{"formula": "SrNiZnGa", "sg": "#160", "case": "fixed SrAgZnGa cell", "xc": "r²SCAN", "DOS near E_F (about ±0.2 eV) [states/eV per atom]": 0.581, "mean Fermi speed [10⁵ m/s]": 4.682}
{"formula": "Na2Ag3Br5", "sg": "#12", "xc": "HSE12s", "theoretical band gap [eV]": 3.05}
{"formula": "CdSiO3", "sg": "#72", "expt.": "CdSiO3 (P21/c): band gap = 5.1 eV (powder, 10 K, synchrotron UV-VUV luminescence excitation edge)", "xc": "GW (G0W0@r2SCAN)", "theoretical band gap [eV]": 4.84}
{"formula": "Ru2CoAl4", "sg": "R-3m", "xc": "BLYP", "DOS near E_F (about ±0.2 eV) [states/eV per atom]": 0.498}